Simulation summary

| crystal | space group | case | lab value | theory | remark | result |
|---|---|---|---|---|---|---|
| As2K5N9O4 | P1 | - | - | HSE06 | - | calculated bandgap 5.09 eV |
| LiScZr2O6 | Pmc21 | - | - | r²SCAN | - | ρ 4.73 g/cc; E_coh per atom 6.89 eV/atom |
| LaMnOP | P4/nmm | double counting: following, kelvin: 600 | LaMnOP (P4/nmm): band gap = 1.0 eV (295 K, infrared transmission) | PBEsol+DMFT at 600 K, paramagnetic | - | calculated energy gap of the paramagnetic state from dynamical mean-field theory 0.7 eV; maximum single-axis long-lived local moment of the paramagnetic phase from DMFT 4.3 Bohr magnetons; largest instantaneous local magnetic moment along one axis from DMFT 4.42 Bohr magnetons |
| SrCuF4 | I4/mcm | - | - | r²SCAN | - | E_f -3.06 eV/atom |
| MnNaO3Sb | P-1 | - | - | r²SCAN+U | - | ρ 4.49 g/cc; signed distance to the hull of all other phases (positive above) 83 meV per atom |
| F6K2NaTi | Immm | - | - | r²SCAN+U | the magnetic order is undecided | maximum atomic magnetic moment μ_max 0.72 Bohr magnetons; magnetic polarization J 0.08 T; ferromagnetic stabilization energy relative to the lowest competing magnetic order 0.0 meV per magnetic atom |
| CaCs2HfTe4 | I-42m | - | - | r²SCAN+rVV10 | - | average volume per atom 41.2 Å³/atom |
| CsPO2S | P-1 | - | CsPO2S (P21/c): volume = 23.69 Å³/atom (diffraction) | r²SCAN0 | - | average volume per atom 23.5 Å³/atom |
| AuCuPd | I4mm | - | - | r²SCAN | - | shear modulus of elasticity 40.5 GPa; elastic modulus (E) 113 GPa |
| B1 LaSb | - | (100) surface plane | - | r²SCAN | - | surface energy 0.54 J m⁻² |
| CaCu5-type Co5La | P6/mmm | - | volume = 14.96 Å³/atom (diffraction) | r²SCAN | - | average volume per atom 14.6 Å³/atom |
| MgMnS2 | Pmma | - | - | r²SCAN+rVV10 | - | maximum atomic magnetic moment μ_max 4.30 Bohr magnetons; magnetic polarization J 0.00 T; ferromagnetic stabilization energy relative to the lowest competing magnetic order -139 meV per magnetic atom |